Calculated properties

Zn2HfSnO6 in R3, neutral Sn-on-Zn antisite (site 2 of 2), 40-atom cell, from the pure elements; MACE-MPA-0 (machine-learned potential); E$_f$ 1.83 eV
SnGeBi$_4$Te$_8$ in Cm, sheet, number of layers: 1; PBEsol+D3(BJ) (remark: doubtful: it includes the strain energy of another functional's geometry); enthalpy of formation -0.09 eV per atom
Sc2GaAlO6 in R3; SevenNet-0+D3(BJ) (machine-learned potential); c$_{44}$ 81.95 GPa; Γ-point frequency of the computational cell's topmost phonon branch 673.7 cm-1; mixing enthalpy with respect to R3 Ga$_3$AlO$_6$ and R3 Sc$_3$AlO$_6$ 5.416 meV per atom; ν (Hill average) 0.307; longitudinal wave speed c$_L$ in a polycrystal 8.069 km/s; transverse sound velocity v$_t$ of the polycrystalline aggregate 4.257 km/s
Ta2Co in I4/mcm, (101) surface, 7.6 Å film; DFT (PBEsol); E$_{surf}$ 3.08 J/m²
Ta2W3Mo2 in Fmm2, Nb substituting for W (next to 4 Mo and 4 W), 8.33% Nb; DFT (PBE); average DOS within approximately ±0.4 eV of the Fermi level 0.536 states/eV per atom
cubic perovskite potassium zinc trifluoride in Pm-3m; SCAN; average volume per atom 13.1 Å³ per atom [observed: volume = 13.29 Å³/atom (diffraction)]
Al$_4$GeO$_8$ in C2/m, (001) face, 7.6 Å slab; DFT (PBE); calculated minimum direct band gap 1.853 eV
SnSi$_{13}$ in Cm; DFT (PBEsol); calculated HOMO-LUMO gap 0.000 eV
Hf2TiS3Se3 in P3m1, P substituting for S (site 2 of 3), 8.33% P; DFT-LDA; calculated HOMO-LUMO gap 0.000 eV
Ti$_2$CN in P4/mmm; AM05; average DOS within approximately ±0.4 eV of the Fermi level 0.298 states/eV per atom
Rh (elemental rhodium) in Fm-3m, (001) face, 3.8 Å slab; DFT (PBEsol); E$_{surf}$ 2.77 J/m²
TiMo$_2$Co$_2$Si$_3$ in Cmcm; DFT (PBE); average DOS within approximately ±0.4 eV of the Fermi level 0.521 states/eV per atom
MoO$_3$ (molybdic anhydride) in Pnna, neutral O self-interstitial, 32-atom host supercell, Mo-rich regime; DFT (PBEsol); E$_f$ 3.99 eV
α-SnSe in Pnma, sheet, 1 layer; optB88-vdW; ionization energy 4.76 eV [observed: SnSe (orthorhombic (GeS-type, Pnma)): ionisation energy = 4.92 eV ((100) face, XPS secondary cut-off)]
Co$_3$Mn in Pm-3m, (111) face, 3.9 Å slab; RPBE (remark: doubtful); average DOS within approximately ±0.2 eV of the Fermi level 2.192 states/eV per atom
TiSiO$_4$ (titanium orthosilicate) in Cmmm, (010) face, 9.5 Å slab; DFT (PBEsol); ionization energy 7.38 eV
half-Heusler yttrium platinum antimonide, (110) face, 4.6 Å slab; DFT (PBE); EA 3.30 eV
TaMoS$_2$Se$_2$ in P3m1, substitutional P impurity at the S site (next to 3 Ta), 1 out of 8; PBE+D3(BJ); unit-cell edge length a 3.293 Å; c-axis lattice parameter 12.28 Å; mean distance between the dopant and its 3 nearest neighbours 2.442 Å; lattice volume change on a per-atom basis -0.124 %
ThCr2Si2-type LaPd$_2$As$_2$, (100) face, 6.4 Å slab; DFT-LDA; WF 4.13 eV
HgZnSeTe in R3m; PET-MAD-S 1.6 (machine-learned potential); min. optical phonon freq. at Γ (imag. as negative) 30.84 cm-1
Sn$_2$GeSeTe$_2$ in P3m1, (11-20) face, 6.5 Å slab; HSE06@PBE; calculated electronic band gap 0.91 eV
HfPtSi$_2$ in Pmn2$_1$, neutral Si-on-Pt antisite, 32 atoms per supercell, pure elements as reference; DFT (PBEsol); E$_f$ 2.35 eV
RuIr in R-3m, (11-20) surface, 6.8 Å film; PW91; average DOS within approximately ±0.2 eV of the Fermi level 1.400 states/eV per atom
LiInTa2N4 in I-4m2, neutral Li-on-In antisite, 32-atom cell; DFT (PBEsol); mean outward relaxation of the nearest neighbours around the defect -0.008 Å; maximum atomic displacement in the host lattice 0.206 Å
fluorite-type Al2Cu in Fm-3m, (111) surface, 16.5 Å film; DFT (PBEsol); E$_{surf}$ 1.39 J/m²
bcc wolfram; RPBE; average DOS within approximately ±0.2 eV of the Fermi level 0.444 states/eV per atom; average Fermi velocity 8.026 10⁵ m/s
Sc$_2$InAlO$_6$ in Cm; MACE-MPA-0 (machine-learned potential); shear modulus (VRH average) 47.76 GPa; isotropic Young's modulus in the Voigt–Reuss–Hill (VRH) scheme 127.4 GPa; ν (Hill average) 0.334; longitudinal wave speed c$_L$ in a polycrystal 6.697 km/s; transverse sound velocity v$_t$ of the polycrystalline aggregate 3.345 km/s; Debye characteristic temperature from elastic data 478.3 K
SnSi2Ge3 in P3m1, (11-20) surface, 4.1 Å film, hydrogen-capped; r2SCAN meta-GGA; calculated electronic band gap 2.30 eV
Al3InN4 in Pm-3m; DFT (PBEsol); volumetric mass density 5.429 g/cm3; mean NN distance 2.127 Å; unit-cell edge length a 4.255 Å; mean Al–neighbor distance (6 nearest neighbors) 2.127 Å; mean In–neighbor distance (6 nearest neighbors) 2.127 Å
C11b Zr$_2$Pd, (100) face, 8.3 Å slab; r2SCAN meta-GGA (remark: doubtful: it includes the strain energy of another functional's geometry); E$_{surf}$ 2.01 J/m²
β-trigermanium tetranitride in P6$_3$/m, (0001) face, 6.2 Å slab; PBE+D3; ionization energy 6.21 eV
TiGeSi in C2/c, (001) face, 10.9 Å slab; PW91; average DOS within approximately ±0.2 eV of the Fermi level 0.686 states/eV per atom